r2SCAN gives ordered PdGe₀.₅Si₀.₅ [Pmn2₁, #31] a D(E) averaged from about 0.4 eV below to about 0.4 eV above E_F of 0.282 states/eV per atom.
rigid-ion Morse (force field) predicts that TiSnO4 [Cmmm] (1 + 1 superlattice) has a mean atomic volume of 11.2 Å³/atom.
PBEsol gives ordered Cd₀.₇₅Hg₀.₂₅Se₀.₂₅S₀.₂₅Te₀.₅ [P3m1, #156] (superlattice, 1/1 stacking) a mass per unit volume of 6.177 g/cm^3, a mean nearest-neighbour (NN) spacing of 2.648 Å, a lattice constant a of 4.408 Å, a lattice parameter c of 14.45 Å, an average distance from Se to its 4 nearest neighbors of 2.664 Å and an average distance from S to its 4 nearest neighbors of 2.598 Å.
GLLB-SC gives ordered Al₀.₅Ga₀.₅P₀.₅As₀.₅ [Pmm2, #25] (superlattice, 1/1 stacking) an electron band mass of 0.33 m0.
PBEsol+D3 gives a sheet of InS (two layers, turned 180°, S over S) a CBM depth below vacuum of 4.91 eV.
PBEsol gives Ga₂AlBN₂As₂ [Pc, #7] (superlattice, 2/2 stacking) a mean atomic volume of 14.5 Å³/atom.
SevenNet-l3i5 (machine-learned potential) gives HfGeO₄ [Cmmm, #65] a mean atomic volume of 11.2 Å³/atom. In the lab, HfGeO4 (I41/a) shows a volume of 10.34 Å³/atom (diffraction).
PBE predicts that Sr2NbTiO6 [P4/mmm] (remark: doubtful: it includes the strain energy of another functional's geometry) has a formation energy of -2.99 eV/atom.
rev-vdW-DF2 gives CaSnF₂I₂ [P4mm, #99] a formation energy of -2.31 eV/atom.
revPBE gives CuAu-ordered GaSb₀.₅As₀.₅ [P4̄m2, #115] (superlattice, 1/1 stacking) (remark: doubtful) a Debye temperature Θ_D from the average sound velocity of 266.8 K.
PBEsol predicts that LiCuF2 [P63/mmc] has an electron band mass of 0.87 m0.
PBE+D3(BJ) predicts that a nanosheet of VS₂ has a CBM depth below vacuum of 5.89 eV.